{"formula": "L12 Ag3In", "case": "+1.6% biaxial strain in the (111) plane", "xc": "PET-OMAD-S (machine-learned potential)", "average volume per atom [Å3/atom]": 18.0, "experiment": "unstrained Ag3In (Pm-3m): volume = 17.79 Å³/atom (diffraction)"}
{"formula": "Ga6N5P", "sg": "Cm", "case": "+1.5% biaxial strain in the (001) plane", "xc": "PBEsol", "a [Å]": 12.37, "unit-cell edge length b [Å]": 3.340, "cell length c [Å]": 7.763, "crystal density [g cm⁻³]": 5.593, "average nearest-neighbor distance [Å]": 1.992, "shortest N–neighbor distance in the first coordination shell [Å]": 1.950}
{"formula": "Si", "sg": "C2/m", "case": "+1.6% biaxial strain in the (001) plane", "xc": "PBE", "strain energy Es [meV per atom]": 5.177, "average in-plane normal stress (+ tensile, − compressive) [GPa]": 2.398}
{"formula": "ordered In0.5Al0.5N", "sg": "R-3m", "xc": "PBEsol", "formation energy [eV per atom]": -0.49}
{"formula": "hcp Y", "sg": "P63/mmc", "xc": "PBEsol", "remark": "doubtful", "cell length c [Å]": 5.592, "experiment": "a = 3.65, c = 5.741 Å (hcp, 298 K)"}
{"formula": "TaTiV2O8", "sg": "Cm", "case": "-3% biaxial strain in the (001) plane", "xc": "CHGNet 0.3.0 (machine-learned potential)", "average volume per atom [Å3/atom]": 12.4}
{"formula": "PbGe", "sg": "R3m", "xc": "MACE-MPA-0 (machine-learned potential)", "average volume per atom [Å3/atom]": 32.3}
{"formula": "GaN", "case": "+2.4% biaxial strain in the (10-10) plane", "xc": "PBE", "lowest Γ-point phonon frequency excluding acoustic modes (imaginary reported as negative) [cm⁻¹]": 135.6}
{"formula": "ZrPt2NiGe4", "sg": "Pm", "case": "+1% uniaxial strain along [010]", "xc": "PBEsol", "a [Å]": 5.764, "unit-cell edge length b [Å]": 3.801, "cell length c [Å]": 6.030, "crystal density [g cm⁻³]": 10.44, "average nearest-neighbor distance [Å]": 2.478, "shortest Pt–neighbor distance in the first coordination shell [Å]": 2.513}
{"formula": "wurtzite SiGe", "sg": "P63mc", "xc": "PET-OMAD-S (machine-learned potential)", "average volume per atom [Å3/atom]": 21.2}
{"formula": "ordered In0.375Al0.625Sb", "sg": "Cm", "case": "+3% biaxial strain in the (010) plane, other dimensions held", "xc": "PBEsol", "calculated minimum direct band gap [eV]": 0.172}
{"formula": "MnI2", "sg": "P4/mmm", "xc": "PBE+D3(BJ)", "remark": "not the ground state", "crystal density [g cm⁻³]": 4.050, "average nearest-neighbor distance [Å]": 2.727, "a [Å]": 5.455, "mean Mn-site bond distance (CN = 4) [Å]": 2.727, "experiment": "MnI2 (P-3m1): density = 5 g/cm³"}
{"formula": "YSc2AlN4", "sg": "Cm", "case": "-0.75% biaxial strain in the (100) plane", "xc": "r2SCAN", "average volume per atom [Å3/atom]": 11.5}
{"formula": "RbAuSe", "sg": "Cmcm", "xc": "PBEsol", "calculated minimum direct band gap [eV]": 1.948}
{"formula": "Li3Mg3Ag2", "sg": "Amm2", "case": "+1% biaxial strain in the (001) plane", "xc": "PBEsol", "d_max from Mg to its first coordination shell [Å]": 3.054, "strain along the (001) plane normal [%]": -0.698}
{"formula": "Cr2P", "sg": "I41/amd", "case": "on the lattice of Mo2P", "xc": "revPBE", "magnetization M [Bohr magnetons per atom]": 2.05}
{"formula": "2H-ScCuO2", "sg": "P63/mmc", "xc": "PET-OMat-S+D3(BJ) (machine-learned potential)", "average volume per atom [Å3/atom]": 12.7, "experiment": "volume = 12.78 Å³/atom (11 K, diffraction)"}
{"formula": "AuZnAl", "sg": "F-43m", "xc": "PBE", "average volume per atom [Å3/atom]": 18.8}
{"formula": "ZrSiO4", "sg": "P63mc", "case": "+1% biaxial strain in the (0001) plane", "xc": "PBEsol", "strain along the (0001) plane normal [%]": -1.282}
{"formula": "Pt2Si", "sg": "I4/mmm", "case": "+1.5% uniaxial strain along [001], other dimensions held", "xc": "rSCAN", "average DOS within approximately ±0.2 eV of the Fermi level [states/eV per atom]": 0.235, "mean magnitude of the group velocity on the Fermi surface [10⁵ m/s]": 11.35}
{"formula": "calcite-type ScBO3", "xc": "PBEsol", "CBM effective mass [m_e]": 1.42}
{"formula": "BaPbHf2O6", "sg": "P4/mmm", "case": "-1.6% biaxial strain in the (001) plane", "xc": "r2SCAN+SOC", "directional harmonic mean hole mass ⟨1/mh*⟩⁻¹ [m_e]": 0.533, "strain energy Es [meV per atom]": 9.271, "average in-plane normal stress (+ tensile, − compressive) [GPa]": -6.703}
{"formula": "ordered Cd0.5Hg2.5Sb2", "sg": "P-42m", "xc": "LDA", "remark": "doubtful", "average DOS within approximately ±0.2 eV of the Fermi level [states/eV per atom]": 0.429}
{"formula": "In2GaAl3P6", "sg": "Cm", "xc": "GFN1-xTB (tight binding)", "Hill shear modulus [GPa]": 33.61, "Young's modulus (Voigt–Reuss–Hill average) [GPa]": 86.97}